DFT results

[DFT (PBE)] ScB3N4 [P3m1]: V/N = 7.7 Å³/atom
[PW91] AlB2N2P [P3m1]: electron effective mass = 0.53 mₑ
[PBE+U] Ni2Mn3LiO8 [Imm2]: V/N = 10.6 Å³/atom
[HSE03] PbO, 2D slab: ionization potential = 5.07 eV
[DFT (PBE)] Ni2IrFe [Pmm2]: average DOS within approximately ±0.2 eV of the Fermi level = 1.184 states/eV per atom, degree of spin polarisation around E_F = -2.81 %, largest atomic spin magnetic moment = 2.860 Bohr magnetons
[DFT (PBEsol)] marcasite FeS2, under biaxial strain of +1% in the (001) plane (remark: doubtful): hole conductivity effective mass (directional harmonic mean) = 0.856 mₑ
[DFT (PBEsol)] cubic perovskite NbSrO3 [Pm-3m], (001) plane strained biaxially by -2.25%, remaining dimensions unchanged: calculated VBM–CBM gap = 0.00 eV
[GW (G0W0 from PBE)] GeSi11 [Pmm2], uniaxial [010] strain of +3%: calculated smallest direct gap = 0.686 eV
[PBE+D3(BJ)] hexagonal GaS, under biaxial strain of +0.8% in the (0001) plane: unit-cell edge length a = 3.617 Å, c-axis length = 15.31 Å, crystallographic density D_x = 3.896 g/cc, average nearest-neighbour interatomic distance = 2.349 Å, smallest first-neighbour distance of sulfur = 2.349 Å, longest S–neighbour distance in the first coordination sphere = 2.349 Å; vs experimental value: unstrained GaS (hP8, P63/mmc): a = 3.585, c = 15.5 Å; unstrained GaS (hexagonal (lamellar), P63/mmc): density 3.86 g/cm³
[DFT (PBEsol)] ordered In0.5Ga0.5AlO3 [R3]: electron effective mass = 0.31 mₑ
[DFT (PBEsol)] BiSbSe3 [Immm]: V/N = 26.0 Å³/atom
[WC] ordered Cd0.5Zn0.5Te [P3m1], under biaxial strain of +1.5% in the (0001) plane: electron effective mass = 0.05 mₑ
[DFT (PBE)] Ni3PSn2Cl [R3m]: unit-cell edge length a = 5.506 Å, c-axis length = 13.57 Å, crystallographic density D_x = 6.710 g/cc, average nearest-neighbour interatomic distance = 2.335 Å, smallest first-neighbour distance of tin = 2.652 Å, longest Sn–neighbour distance in the first coordination sphere = 3.275 Å
[PET-OMat-S (machine-learned potential)] CdZnSeTe [P3m1]: lowest optical-branch frequency at the BZ center (negative for an imaginary mode) = 34.74 cm-1
[PET-MAD-S 1.6 (machine-learned potential)] Al3Ta2Sc2 [P6/mmm]: heat of formation = -0.36 eV atom⁻¹
[PET-MAD-S 1.6 (machine-learned potential)] GeSi5 [Imm2], applied [100]–[001] shear of +1.2%: ΔE vs. the undeformed cell = 0.753 meV per atom, shear stress σ_s = 0.887 GPa
[MACE-MPA-0 (machine-learned potential)] Hf2YKS6 [Amm2]: V/N = 24.9 Å³/atom
[DFT (PBEsol)] ordered WGe0.2Si1.8 [Imm2], uniaxial [010] strain of -2.4%: longest W–neighbour distance in the first coordination sphere = 2.685 Å, strain averaged over the two transverse directions = 0.521 %
[SCAN] VTaSe5 [Pm]: average DOS within approximately ±0.2 eV of the Fermi level = 0.439 states/eV per atom, degree of spin polarisation around E_F = 55.73 %, largest atomic spin magnetic moment = 1.558 Bohr magnetons
[DFT-LDA] ordered Sr0.5Ca0.5Zr0.5Ti0.5O3 [P-42c], uniaxial [001] strain of +1%: unit-cell edge length a = 5.448 Å, c-axis length = 8.126 Å, crystallographic density D_x = 4.996 g/cc, average nearest-neighbour interatomic distance = 2.070 Å, smallest first-neighbour distance of oxygen = 1.926 Å, longest O–neighbour distance in the first coordination sphere = 2.057 Å
[r2SCAN meta-GGA] ordered Sc0.8In0.2N [R-3m]: hole conductivity effective mass (directional harmonic mean) = 0.404 mₑ
[r2SCAN meta-GGA] GaTe, 2D slab: ionization potential = 5.54 eV
[r²SCAN+rVV10] Sn2S3Se [Cm], at 1.5 GPa: hole conductivity effective mass (directional harmonic mean) = 0.886 mₑ
[revTPSS] IrRu3O8 [C2/m], under biaxial strain of -0.75% in the (001) plane: calculated VBM–CBM gap = 0.00 eV
[DFT (PBEsol)] elpasolite Cs2LiYCl6 [Fm-3m]: electron effective mass = 1.22 mₑ
[PET-OMat-S (machine-learned potential)] Sn2Re5ScC2 [I4/mmm]: V/N = 14.8 Å³/atom
[DFT (PBE)] Ge2PtS3Se3, 2D slab (remark: doubtful): EA = 4.94 eV
[DFT-LDA] BiSbIBr5, sheet (remark: doubtful): EA = 4.67 eV
[DFT (PBEsol)] Pb2Hg3S4Se [Imm2]: crystallographic density D_x = 6.878 g/cc, average nearest-neighbour interatomic distance = 2.648 Å, unit-cell edge length a = 4.283 Å, b-axis lattice constant = 4.329 Å, c-axis length = 31.86 Å, average distance from the Hg site to its 4 nearest neighbors = 2.581 Å
[PET-OMat-S (machine-learned potential)] RuPbO3 [Pm-3m], at the lattice parameters of BaRuO3: bulk modulus B = 132 GPa; vs experimental value: unstrained RuPbO3 (orthorhombic perovskite Pbnm, Pnma): bulk modulus 189.8 GPa (powder, 300 K, synchrotron XRD in diamond anvil cell)
[DFT (PBEsol)] Si2Ni [Fm-3m]: heat of formation = -0.45 eV atom⁻¹; vs experimental value: formation enthalpy -87.7 kJ/mol, or -0.303 eV/atom (thermochemical value of Oelsen and Samson-Himmelstjerna)
[DFT-LDA] ordered Ge0.75Si0.25 [P-6m2], uniaxial [0001] strain of +1% (remark: without LO-TO splitting): top zone-centre optical mode = 456 cm-1